Task: estimate the HSE06@PBE result for orthorhombic W2MoO9 (Cmmm).
Answer: calculated lowest direct bandgap 2.555 eV

Task: estimate the HSE06@PBE result for orthorhombic Cs2Pb2Cl3I3 (Pmm2) (at 0.5 GPa).
Answer: calculated lowest direct bandgap 2.350 eV

Q: What does PBEsol0 give for monoclinic CuAsCl4 (C2/m) (on the lattice of CuSbCl4)?
A: The calculated lowest direct bandgap is 2.170 eV.

Measurements on unstrained BaTiO3 (P4mm) find a smallest direct gap of 3.05 eV (298 K, optical absorption).
Task: estimate the LDA result for tetragonal BaTiO3 (P4mm) (+1% biaxial strain in the (100) plane).
Answer: calculated lowest direct bandgap 2.294 eV

Task: estimate the r2SCAN result for a sheet of GaSe (+1.5% uniaxial strain along a shortest lattice vector, other dimensions held).
Answer: calculated lowest direct bandgap 2.366 eV

Task: estimate the PBE+D3(BJ) result for trigonal ordered SnS0.5Se1.5 (P-3m1) (+1% biaxial strain in the (0001) plane, other dimensions held).
Answer: calculated lowest direct bandgap 0.811 eV

Q: What does PBE0@PBE give for orthorhombic ordered Hf0.25Zr0.75O2 (Pmm2) (+1.5% biaxial strain in the (010) plane)?
A: The calculated lowest direct bandgap is 6.912 eV.

Task: estimate the HSE06@PBE result for a 2D sheet of dibismuth tritelluride.
Answer: calculated lowest direct bandgap 1.776 eV

As measured, ZnTe (F-43m) has a band gap of 2.3 eV (bulk).
Task: estimate the GW (G₀W₀@PBE) result for zinc telluride.
Answer: calculated lowest direct bandgap 1.751 eV

Task: estimate the HSE06@PBE result for cubic In3BP4 (P-43m).
Answer: calculated lowest direct bandgap 1.677 eV

When unstrained SnS1.25Se0.75 (alloy, P-3m1) is measured, the optical gap is 1.71 eV (300 K, piezoreflectance).
Q: What does PBE+D3(BJ) give for Sn4Se3S5 (Cm) (+2.25% biaxial strain in the (001) plane)?
A: The calculated lowest direct bandgap is 0.758 eV.

Q: What does SCAN give for orthorhombic lithium orthoarsenate (Pmn2_1)?
A: The calculated lowest direct bandgap is 4.859 eV.

Q: What does PBEsol give for hexagonal hafnium(IV) silicate (P-6m2) (+2% biaxial strain in the (10-10) plane, other dimensions held)?
A: The calculated lowest direct bandgap is 4.776 eV.

Q: What does PBEsol give for monoclinic ordered AlP0.875As0.125 (Cm) (on the lattice of Ga8P7As)?
A: The calculated lowest direct bandgap is 0.576 eV.

Task: estimate the GW (G₀W₀@PBEsol) result for trigonal ordered Ge0.625Si0.375 (P3m1) (at 4 GPa).
Answer: calculated lowest direct bandgap 0.921 eV

Task: estimate the HSE06@PBE result for monoclinic Al2TaNbO8 (Cm).
Answer: calculated lowest direct bandgap 5.941 eV

Q: What does PBEsol give for tetragonal Ba2ZrPbO6 (P4/mmm) (-0.5% biaxial strain in the (110) plane)?
A: The calculated lowest direct bandgap is 1.584 eV.

Experimentally, WS2 (P63/mmc) at ambient pressure has a smallest direct gap of 1.98 eV (300 K, A exciton transition energy, exciton binding not added).
Q: What does GW (G₀W₀@LDA) give for hexagonal tungsten(IV) sulfide (P6_3/mmc) (at 3 GPa) (remark: doubtful: the k-points may have missed a band edge, or a crossing of bands)?
A: The calculated lowest direct bandgap is 2.415 eV.

Task: estimate the HSE06 result for BaSr2TiMoO8 (R3m).
Answer: calculated lowest direct bandgap 4.262 eV

Q: What does GW (G₀W₀@PBE) give for orthorhombic Ga2AlNP2 (Imm2)?
A: The calculated lowest direct bandgap is 1.067 eV.

Task: estimate the PBEsol result for tetragonal Rb4PtNiH4 (P4/mmm) (remark: doubtful: the gap is so narrow that the bands may be crossed or inverted).
Answer: calculated lowest direct bandgap 0.143 eV

Task: estimate the SCAN result for tetragonal SnCdO2 (P4mm) (on the lattice of SnZnO2).
Answer: calculated lowest direct bandgap 1.196 eV

Task: estimate the PBEsol result for rhombohedral LaAlGa2O6 (R3).
Answer: calculated lowest direct bandgap 3.205 eV

Task: estimate the PBE result for tetragonal K2Na2OI2 (I4/mmm).
Answer: calculated lowest direct bandgap 1.486 eV